Cu3Au-type PtCu3 (uniaxial strain ∥ [110]: +3%) was studied in DFT-r2SCAN (remark: without LO-TO splitting), where its ω_max(Γ) equals 233 cm^-1.
Within DFT-PBEsol, AlBAs2 (R3m) (uniaxial strain ∥ [1-100]: -2%) (remark: doubtful: the smearing may have much effect on the result; without LO-TO splitting) is found to have an ω_max(Γ) of 631 cm^-1.
PTeS (C2/m) was studied in DFT-PBEsol (remark: without LO-TO splitting), where its ω_max(Γ) equals 478 cm^-1.
Within DFT-PBEsol, ZrCu2Hg (Fm-3m) (remark: without LO-TO splitting) is found to have an ω_max(Γ) of 204 cm^-1.
delta-Pd2Al3 (P-3m1) (at 1.5 gigapascals) was studied in optB88-vdW (remark: without LO-TO splitting), where its ω_max(Γ) equals 326 cm^-1.
Within PET-OMat-S (machine-learned potential), OsPt5 (Cmmm) (remark: without LO-TO splitting) is found to have an ω_max(Γ) of 179 cm^-1.
Within DFT-HSE06, NiGe (P4/nmm) (lattice fixed to that of NiSi) (remark: without LO-TO splitting) is found to have an ω_max(Γ) of 337 cm^-1.
ScPd2Zn (P4/mmm) was studied in DFT-r2SCAN (remark: without LO-TO splitting), where its ω_max(Γ) equals 230 cm^-1.
Within DFT-HSE06, Hf2V3Pt (R-3m) (+1.5% strain along the [0001] axis, no transverse cell relaxation) (remark: without LO-TO splitting) is found to have an ω_max(Γ) of 305 cm^-1.
Within DFT-PBEsol, rock salt ScSe (+1.5% equibiaxial strain in (110), other strain components zero) (remark: without LO-TO splitting) is found to have an ω_max(Γ) of 236 cm^-1.
In experiments on unstrained Bi (rhombohedral, R-3m), the highest zone-centre phonon is 100 cm⁻¹ (inelastic neutron scattering). Within PET-OMat-S (machine-learned potential), rhombohedral Bi (R-3m) (+1.6% equibiaxial strain in (11-20), other strain components zero) (remark: without LO-TO splitting) is found to have an ω_max(Γ) of 92 cm^-1.
Within PET-MAD-S 1.6 (machine-learned potential), Pb2CdSn2S5 (R-3m) ((0001) plane strained biaxially by +0.75%) (remark: without LO-TO splitting) is found to have an ω_max(Γ) of 249 cm^-1.
Sr2Mn2OSe2F2 (I4/mmm) was studied in DFT-r2SCAN (remark: without LO-TO splitting), where its ω_max(Γ) equals 432 cm^-1.
V2Mn (I4/mmm) ((110) plane strained biaxially by -0.5%) was studied in DFT-HSE06 (remark: without LO-TO splitting), where its ω_max(Γ) equals 404 cm^-1.
Within SevenNet-l3i5 (machine-learned potential), TaRhPt2 (P4/mmm) (remark: without LO-TO splitting) is found to have an ω_max(Γ) of 192 cm^-1.
Ba3NiO4 (I4/mmm) (lattice fixed to that of Ba3PtO4) was studied in DFT-HSE06 (remark: without LO-TO splitting), where its ω_max(Γ) equals 536 cm^-1.
Within DFT-PBEsol, Ba2TlTaO6 (Fm-3m) (remark: without LO-TO splitting) is found to have an ω_max(Γ) of 802 cm^-1.
Zr2Te3SeCl4 (Cm) was studied in DFT-r2SCAN (remark: without LO-TO splitting), where its ω_max(Γ) equals 279 cm^-1.
When Si0.75Ge0.25 (diamond-type random alloy, Fd-3m) is measured, the highest zone-centre phonon is 502 cm⁻¹ (film, 300 K, Raman scattering). Within DFT-r2SCAN, GeSi3 (P-4m2) (at 1 gigapascals) (remark: without LO-TO splitting) is found to have an ω_max(Γ) of 501 cm^-1.
Within DFT-r2SCAN, SnGeSi (C2/m) ((100) plane strained biaxially by -1.6%) (remark: without LO-TO splitting) is found to have an ω_max(Γ) of 449 cm^-1.
Within DFT-HSE06, Cu6SnWSe4S4 (Imm2) ((010) plane strained biaxially by +0.8%) (remark: without LO-TO splitting) is found to have an ω_max(Γ) of 442 cm^-1.
Within PET-OMat-S (machine-learned potential), Cu2NiGeS4 (I-4) (remark: without LO-TO splitting) is found to have an ω_max(Γ) of 332 cm^-1.
Within DFT-PBEsol, Ru2AlSi (Fm-3m) (-0.5% uniaxial strain along [110]) (remark: without LO-TO splitting) is found to have an ω_max(Γ) of 360 cm^-1.
Within r2SCAN+D3(BJ), Ge2SSe3 (Cm) (-1.2% biaxial strain in the (001) plane) (remark: without LO-TO splitting) is found to have an ω_max(Γ) of 415 cm^-1.
Sc6AlN7 (Immm) was studied in PET-OMAD-S (machine-learned potential) (remark: without LO-TO splitting), where its ω_max(Γ) equals 695 cm^-1.
Sc8Zr2ZnIn (I4/mmm) was studied in DFT-r2SCAN (remark: without LO-TO splitting), where its ω_max(Γ) equals 232 cm^-1.
InGa2SbN4 (R3m) was studied in DFT-r2SCAN (remark: without LO-TO splitting), where its ω_max(Γ) equals 655 cm^-1.
1T-SnSe2 ([11-20], [1-100] shear strain component = +1.5%) was studied in optB88-vdW (remark: without LO-TO splitting), where its ω_max(Γ) equals 226 cm^-1.
CaZrSb2 (R3m) was studied in DFT-HSE06 (remark: without LO-TO splitting), where its ω_max(Γ) equals 203 cm^-1.
Within DFT (LDA), Au3VTe4 (P-43m) (remark: without LO-TO splitting) is found to have an ω_max(Γ) of 243 cm^-1.
When unstrained Cu2O (Pn-3m) is measured, the highest zone-centre phonon is 79 meV (Γ4- (Γ15-) mode). cuprite (Cu2O) (uniaxial strain ∥ [110]: +3%) was studied in DFT-PBEsol (remark: without LO-TO splitting), where its ω_max(Γ) equals 658 cm^-1.
Mg2AgInSe4 (I-42m) (at 1 gigapascals) was studied in DFT-PBEsol (remark: without LO-TO splitting), where its ω_max(Γ) equals 286 cm^-1.